Simulation summary

DFT-r2SCAN run on Ca3Hg2I6 (calcium mercury iodide) (space group #166) finished: minimum interband spacing to the next-higher band over near-edge electron states = 0.13 eV, minimum energy spacing between the highest and second-highest valence bands near the band edge = 1.36 eV, average in-plane hole effective mass (r2SCAN) = 5.39 m0
DFT-PBEsol run on ZrCo3B2 (zirconium cobalt boride) (space group #191) finished: magnetization M = 0.00 μB per atom
r²SCAN+rVV10 run on LuHBr (space group R-3m) finished: magnetization M = 0.00 μB per atom
DFT-r2SCAN run on YZr2H3 (space group P4/nmm) finished: cell volume per atom = 14.0 Å³/atom
r²SCAN+rVV10 run on PbGeTe2 (space group #160) finished: total (electronic + ionic) dielectric constant = 291.4
r²SCAN with spin-orbit coupling run on Hg3O (mercury oxide) (space group #15), temperature: 600, doping: 20 finished: transport effective mass of electrons for n = 10²⁰ cm⁻³ at 600 K = 0.50 m0, peak thermoelectric power factor (PF) for electrons at 600 K with a constant relaxation time of 10 fs = 23.2 μW/(cm K²), peak thermoelectric power factor (PF) for electrons along the most favorable axis at 600 K with a constant relaxation time of 10 fs = 33.3 μW/(cm K²), transport effective mass of holes for p = 10²⁰ cm⁻³ at 600 K = 0.65 m0, peak thermoelectric power factor (PF) for holes at 600 K with a constant relaxation time of 10 fs = 20.7 μW/(cm K²), peak thermoelectric power factor (PF) for holes along the most favourable axis at 600 K with a constant relaxation time of 10 fs = 31.1 μW/(cm K²)
DFT-r2SCAN run on KSb3O5 (space group #14) finished: computed direct band gap = 3.56 eV
DFT-r2SCAN run on PbAcTe (lead actinium telluride) (space group #139) finished: flat-surface solar absorptance = 51 %, visible light transmittance of a film 200 nm thick = 3 %, principal plasma energy ratio ħω_p,mid/ħω_p,max = 1
DFT-r2SCAN run on RbHg(CO3)F (space group #187) finished: magnetization M = 0.00 μB per atom
DFT-r2SCAN run on MgTaN2 (magnesium tantalum nitride) (space group #141) finished: minimum principal-axis plasma energy ħω_p,min = 2.88 eV, flat-surface solar absorptance = 42 %, visible light transmittance of a film 200 nm thick = 4 %, principal plasma energy ratio ħω_p,mid/ħω_p,max = 1
DFT-r2SCAN run on Mg2In (space group P-62m) finished: transport spin polarisation Pt (negative for minority spin) = 0.0 %
r²SCAN with spin-orbit coupling run on Cs2Te3 (space group Cmc21) finished: r²SCAN band gap including spin–orbit coupling = 0.74 eV
r²SCAN, of the electrons alone, at long wavelengths run on Na4Ba5W7O28 (space group P-4) finished: real part of the refractive index = 1.751, optical anisotropy Δn = 0.013
r²SCAN+rVV10 run on Ba2CdBr6 (space group P-62m) finished: computed VBM–CBM gap = 2.61 eV
r²SCAN+rVV10 run on Ca-Au-Al compound CaAu2Al (space group #194) finished: magnetization M = 0.00 μB per atom
DFT-HSE06 run on Zn2TaN3 (zinc tantalum nitride) (space group #36) finished: computed VBM–CBM gap = 3.51 eV; vs lab value: Zn2TaN3 (alloy, P63mc): band gap 2.4 eV (film, UV-Vis absorption)